At the PBEsol level, HfNbO4 in I-4m2 shows a density of electronic states g(E) within roughly 0.2 eV on either side of the Fermi level of 0.712 states/eV per atom.

According to PBE+D3, In2GaAlO6 in R3 has a calculated max. energy gap near E_F of 2.000 eV and a calculated HOMO-LUMO gap of 2.000 eV.

According to optB88-vdW, NbMoW2Se8 in Pmm2 (remark: doubtful: it includes the strain energy of another functional's geometry) has an E_mix (ref. NbW3Se8 and NbMo3Se8, both Pmm2) of 0.545 meV per atom.

At the PBEsol level, the (100) facet of hafnium nickel silicide (HfNiSi2) in Pmn2_1 (7.7 Å slab) (remark: doubtful: it includes the strain energy of another functional's geometry) shows a surface energy of 1.62 J/m^2.

At the PBE level, a neutral Al vacancy (site 3 of 3) in MgAl2 in Cmmm (36-atom cell, Mg-rich) shows a formation energy E_f of 0.72 eV.

According to PBEsol, MgLuYAl intermetallic in F-43m (remark: without LO-TO splitting) has a highest Γ-point phonon frequency of 243 cm-1.

At the PBE level, the (11-20) surface of InGaAlAs3 in P3m1 (10.4 Å film) shows a CBM depth below vacuum of 4.12 eV.

At the HSE06@PBE level, H substituting for O in magnesite (MgCO3) in R-3c (1 in 18) shows a calculated max. energy gap near E_F of 4.632 eV, a calculated HOMO-LUMO gap of 2.240 eV, a net spin magnetisation per cell of 1 Bohr magnetons and a highest spin moment of any atom of 0.231 Bohr magnetons.

At the optB88-vdW level, the (110) surface of Nb2SiC in P4/mmm (9.7 Å film) (remark: doubtful: it includes the strain energy of another functional's geometry) shows a surface energy of 0.47 J/m^2.

According to PBEsol, Sn3ZnO4 in P-1 has an E_form of -1.29 eV atom⁻¹.

At the SCAN level, Cs3HF2 in Immm shows a m_h* (harmonic average over directions) of 1.830 m₀.

At the PBE level, iron trigallide in P4_2/mnm shows an E_form of -0.24 eV atom⁻¹. When FeGa3 (P42/mnm) is measured, the formation enthalpy is -99.2 kJ/mol (powder, 298 K, direct synthesis calorimetry).

At the PBEsol+D3(BJ) level, neutral H_i in magnesium oxide in Pm-3n (magnesium-rich, 24 atoms/cell) shows a formation energy E_f of 1.85 eV.

According to PBE, Pb_In (next to 3 P and 1 Sb) in ordered InP0.5Sb0.5 in R3m (1 of 14 replaced) has a substitutional energy of 0.84 eV.

According to r2SCAN, the (100) facet of tungsten titanium oxide (WTiO4) in Imm2 (8.0 Å slab) has an ionization potential (IP) of 3.45 eV.

At the PET-MAD-S 1.6+D3(BJ) (machine-learned potential) level, BiInSb4Te9 in Cm (remark: without LO-TO splitting) shows a highest Γ-point phonon frequency of 176 cm-1.

According to PBE, Li4WO4 in I4/m has an E_form of -1.96 eV atom⁻¹.

According to HSE06@PBE, HfNF(110) surface in F-43m (12.7 Å slab) has a CBM depth below vacuum of 1.45 eV.

According to PBE, hafnium zirconium titanium nitride (HfZrTi2N4) in I-4m2 has an a-axis length of 4.434 Å and a unit-cell parameter c of 8.843 Å.

According to HSE06@PBE, Bi_As in ilmenite-type lithium metaarsenate (1 of 8 replaced) has a calculated max. energy gap near E_F of 4.378 eV and a calculated HOMO-LUMO gap of 4.378 eV.

At the PBE level, L10 NiFe(101) surface (6.2 Å slab) shows an average nearest-neighbor distance of 2.482 Å, a film thickness (nucleus to nucleus) of 4.040 Å and a minimum interatomic distance of 2.481 Å.

At the GFN1-xTB (tight binding) level, In3PAs2 in Imm2 shows a compression modulus of 58 GPa.

At the LDA level, the (10-10) facet of titanium molybdenum nitride (TiMoN2) in P-3m1 (7.4 Å slab) (remark: doubtful: it includes the strain energy of another functional's geometry) shows a surface energy of 2.65 J/m^2.

At the PBEsol level, N_C (site 6 of 8) in HfSi7C8 in Pm (12.5% N-doped) shows an a-axis length of 5.435 Å, a b-axis length of 3.126 Å, a unit-cell parameter c of 10.23 Å, an average distance from the dopant site to its 4 nearest neighbors of 1.934 Å and a ΔV_atom/V_atom of -0.908 %.

According to PBE+D3, neutral v_Ge in MgZnSiGeO6 in R3 (supercell size: 40 atoms, reference: pure elements) (remark: doubtful: it includes the strain energy of another functional's geometry) has a formation energy E_f of 10.15 eV.

At the PBE+D4 level, a neutral Bi vacancy (site 3 of 6) in Bi3Te2Se in P3m1 (36-atom cell) shows a net spin magnetisation per cell of 0.911 Bohr magnetons and a highest spin moment of any atom of 0.076 Bohr magnetons.

According to PBE, Nb4InC3 in P63/mmc (remark: doubtful: it includes the strain energy of another functional's geometry) has an E_form of -0.56 eV atom⁻¹.

According to PBEsol, molybdenum monoarsenide(11-20) surface in P6_3/mmc (5.0 Å slab) has a surface energy of 1.77 J/m^2.

At the LDA level, GeSc2Te4(100) surface in I-4m2 (8.7 Å slab) shows an ionization potential (IP) of 4.93 eV.

According to r2SCAN, CdHgSeTe(11-20) surface in R3m (4.5 Å slab) (remark: doubtful: it includes the strain energy of another functional's geometry) has a surface energy of 0.18 J/m^2.

According to PBE, the (010) facet of TaWMo intermetallic in Fmm2 (4.6 Å slab) has a work function φ of 4.56 eV.

According to PBEsol, AuAg3In intermetallic in Cm has a density of electronic states g(E) within roughly 0.4 eV on either side of the Fermi level of 0.289 states/eV per atom.